hexagonal LiSnN in P6_3mc by rev-vdW-DF2 → volumetric mass density 5.08 g/cm3, energy relative to the most stable decomposition products 29 meV/atom
trigonal RaSr2I6 in P31m by DD-RSH-CAM with spin-orbit coupling → theoretical bandgap 5.28 eV
cubic Cs2InSbI6 in Fm-3m by r²SCAN+rVV10 → mean atomic volume 46.3 Å^3/atom
rhombohedral FeSn(BO3)2 in R-3 by r²SCAN+U → largest atomic magnetic moment 3.52 μ_B, spontaneous magnetization 0.00 T, E(lowest non-FM order) − E(FM) 0.0 meV per magnetic atom
K2OsNCl5 in I4mm by PBE → mean atomic volume 27.2 Å^3/atom; vs measured: K2OsNCl5 (Pnma): volume = 24.83 Å³/atom (diffraction)
rhombohedral Ra3Dy4O9 in R-3c, spin polarisation off by r2SCAN → E_f -3.44 eV per atom
monoclinic FeSbTe in P2_1/c by r2SCAN → largest atomic magnetic moment 1.51 μ_B, spontaneous magnetization 0.00 T, unsigned degree of spin polarisation at E_F 0.0 %, E(lowest non-FM order) − E(FM) -108 meV per magnetic atom
hexagonal ScZrB4 in P6/mmm by the RPA on formation and cohesion (on PBEsol's orbitals) (remark: from hcp Zr) → formation energy E_f at the RPA level -0.98 eV per atom
Li7P5 in I-42m by r2SCAN → volumetric mass density 1.75 g/cm3, energy relative to the most stable decomposition products 20 meV/atom, cohesion energy 2.99 eV per atom
cubic NiCrF6 in Pn-3 by r²SCAN+U → frozen-geometry energy gain of ferromagnetic over antiparallel order -5.6 meV per magnetic atom, change in E_AFM − E_FM per 1% volume expansion 1.31 meV per magnetic atom, relative volume excess of the ferromagnetic state over the antiparallel spin state 0.90 %, ratio of magnetic moment magnitudes, parallel to antiparallel spin order 1.01, unsigned change in the stabilisation energy of parallel over antiparallel spins under +1% volumetric strain 1.31 meV per magnetic atom, unsigned relative volume change to equalize the energies of the two spin orders 3.3 %
AsH3 in P213 by r²SCAN+D4 → volumetric mass density 2.13 g/cm3, energy relative to the most stable decomposition products 88 meV/atom; vs measured: AsH3 (phase not stated): density = 1.96 g/cm³ (103 K)
rhombohedral Rh3Te8 in R-3 by PBE → E_f -0.35 eV per atom
orthorhombic HfTa2O6F2 in Cmm2 by HSE06 → theoretical minimum direct energy gap 5.19 eV
PH3Cl2 in R-3m by r²SCAN+D4 → mean atomic volume 18.3 Å^3/atom
orthorhombic CsH2PO4 in Fdd2 by r2SCAN → total magnetic moment per atom 0.00 μB/atom
RaZn2As2 in I4/mmm by r2SCAN → E_f -0.77 eV per atom
cubic YPd2In in Fm-3m by PBE → bulk modulus 103 GPa
Tm2ScAs2 in P4/mbm by PBE → volumetric mass density 8.05 g/cm3, energy relative to the most stable decomposition products 38 meV/atom, N(E_F) 0.84 per eV per atom
tetragonal ZnHfF6 in P4_2/m by r2SCAN → volumetric mass density 6.70 g/cm3, energy relative to the most stable decomposition products 35 meV/atom, cohesion energy 5.12 eV per atom
monoclinic Ag3FeOF4 in Pc by r²SCAN+U → E_f -1.46 eV per atom
tetragonal KLiZnS2 in I-4m2 by G₀W₀@r²SCAN → lowest direct QP gap from one-shot GW starting from r2SCAN 4.48 eV, E_g,dir − E_g (G0W0 on r2SCAN) 0.05 eV
tetragonal ZnNi(CN)4 in P4_2/mcm by r2SCAN → total magnetic moment per atom 0.00 μB/atom
cubic K3SeF in Pm-3m by r2SCAN → E_f -1.95 eV per atom
cubic LiBaF3 in Pm-3m by HSE06 → theoretical bandgap 8.78 eV; vs measured: band gap = 9.8 eV
triclinic C3H2S3 in P1 by rev-vdW-DF2 → volumetric mass density 1.74 g/cm3, energy relative to the most stable decomposition products 216 meV/atom
SrFe2O4 in Cmc21 by HSE06 → theoretical bandgap 4.60 eV
monoclinic BaTe2O7 in C2/c by r2SCAN → E_f -1.55 eV per atom
Pa2NiPTe in P63/mmc by r2SCAN → mismatch between the occupied parts of the Ni d band and the copper d band 0.11 eV
rhombohedral Sr3Re2O9 in R-3m by PBE → E_f -2.29 eV per atom
Mg2NbN3 in Cmc21 by DD-r²SCANH with spin-orbit coupling → theoretical bandgap 4.36 eV
rhombohedral BeGe2Te in R3m by HSE06 → theoretical minimum direct energy gap 1.48 eV
rhombohedral MnBr2 in R-3m by r²SCAN+rVV10 → volumetric mass density 4.48 g/cm3, cohesion energy 3.36 eV per atom; vs measured: MnBr2 (CdI2 type, P-3m1): cohesive energy = 209.4 kcal/mol; MnBr2 (P-3m1): density = 4.385 g/cm³ (298 K, specific gravity 25/4 C)